Calculated properties

Task: estimate the HSE06 hybrid DFT result for In2SiTe (space group I-42d).
Answer: computed least direct gap 1.10 eV

Q: What does r²SCAN+U give for Bi2Ga2Al2O9 (space group Pbam)?
A: The computed least direct gap is 3.59 eV.

Task: estimate the r²SCAN+U result for Ni₂InNbO₆ (space group R3).
Answer: computed least direct gap 3.08 eV

Q: What does HSEsol give for ScInTe₃ (space group Cmc2₁)?
A: The computed least direct gap is 1.29 eV, the computed band gap with spin-orbit coupling is 0.84 eV, the density is 5.52 g/cm³ and the energy above competing phases is 16 meV/atom.

Q: What does HSE06 hybrid DFT give for Lu3Au3Sb4 (space group I-43d)?
A: The computed least direct gap is 1.18 eV.

Q: What does HSE06 hybrid DFT give for Si(NH₂)₂F₂ (space group C2/m)?
A: The computed least direct gap is 7.51 eV.

Task: estimate the HSE06 hybrid DFT result for KTaB₂O₆ (space group Pmn2₁).
Answer: computed least direct gap 5.55 eV, computed band gap with spin-orbit coupling 5.22 eV, density 4.09 g/cm³ and energy above competing phases -1 meV/atom

Q: What does HSE06 hybrid DFT give for FeAl3 (space group P42/mnm)?
A: The computed least direct gap is 1.39 eV.

Task: estimate the HSE06 hybrid DFT result for BiMnS2Cl (space group Pnma).
Answer: computed least direct gap 2.89 eV

Measurements on ZnTe0.5Se0.5 (alloy, F-43m) find a band gap of 2.12 eV.
Q: What does HSE06 hybrid DFT give for ordered ZnTe₀.₅Se₀.₅ (space group I4̄2d)?
A: The computed least direct gap is 2.22 eV.

Q: What does HSE06 hybrid DFT give for Li₃Bi₅(PO₄)₆ (space group P1)?
A: The computed least direct gap is 5.72 eV.

Task: estimate the HSE06 hybrid DFT result for ScAl₃C₃ (space group P6₃/mmc).
Answer: computed least direct gap 2.32 eV, density 3.33 g/cm³ and energy above competing phases -87 meV/atom

Q: What does HSE06 hybrid DFT give for InAlTe₃ (space group Cc)?
A: The computed least direct gap is 1.84 eV, the density is 4.98 g/cm³ and the energy above competing phases is 7 meV/atom.

Q: What does r2SCAN meta-GGA give for PbCd₂O₄ (space group Pbam)?
A: The computed least direct gap is 0.41 eV.

Q: What does HSE06 hybrid DFT give for BaGe₂P₂ (space group P4₂mc)?
A: The computed least direct gap is 1.35 eV.

Q: What does HSE06 hybrid DFT give for Rb₄PbP₂Se₈ (space group Ibam)?
A: The computed least direct gap is 2.70 eV.

Task: estimate the HSE06 hybrid DFT result for PtTeCl₂ (space group P1̄).
Answer: computed least direct gap 1.90 eV

Q: What does HSE06 hybrid DFT give for monoclinic double perovskite Sr₂ScNbO₆?
A: The computed least direct gap is 4.62 eV.

Experimentally, SrCuScS3 (Cmcm) has a band gap of 2.24 eV (powder, diffuse reflectance).
Task: estimate the HSE06 hybrid DFT result for SrCuScS₃ (space group Cmcm).
Answer: computed least direct gap 2.12 eV and computed band gap with spin-orbit coupling 1.88 eV

Q: What does HSE06 hybrid DFT give for Mn₂CrI₄Br₂ (space group C2/m)?
A: The computed least direct gap is 2.37 eV.

Q: What does r²SCANh give for GeSb₄Se₄ (space group P3̄m1)?
A: The computed least direct gap is 0.31 eV, the density is 5.59 g/cm³ and the energy above competing phases is 58 meV/atom.

Task: estimate the HSE06 hybrid DFT result for CuGaGeS₄ (space group I4̄).
Answer: computed least direct gap 2.83 eV

Q: What does HSE06 hybrid DFT give for AgZn₂InPo₄ (space group I4̄2m)?
A: The computed least direct gap is 0.08 eV and the computed band gap with spin-orbit coupling is 0.00 eV.

Q: What does HSE06 hybrid DFT give for thallium hexafluoroarsenate (TlAsF₆) (space group R3̄)?
A: The computed least direct gap is 6.13 eV.